Simulation summary

Ge3Se2SnTe2 in No. 6, -0.5% (001) biaxial strain / HSE06@PBE / calculated E_gap: 0.57 eV
GaO4Ta in No. 141 / PBE0@PBE / calculated E_gap: 6.47 eV; vs experiment: GaO4Ta (P2/c): band gap 4.61 eV (powder, diffuse reflectance)
CaO6Sr2W in No. 59 / TPSS / calculated E_gap: 2.98 eV; vs experiment: CaO6Sr2W (P21/c): optical gap 3.6 eV (at room temperature, from the onset of optical absorption)
AgLiTa2O6 in Cmmm / DFT-LDA / calculated E_gap: 1.57 eV
Ir2Pd in I4/mmm, -3% uniaxial strain along [001] / DFT (PBEsol) / calculated E_gap: 0.00 eV
Hf3Ti3N4O6 in Cm, +2.4% biaxial strain in the (001) plane, other dimensions held / DFT (PBEsol) / calculated E_gap: 1.93 eV
Pb2LaTaO6 in C2/m / HSE06 hybrid DFT / calculated E_gap: 2.99 eV
HfS4Sn in No. 156 / GW (G0W0@PBE) / calculated E_gap: 2.02 eV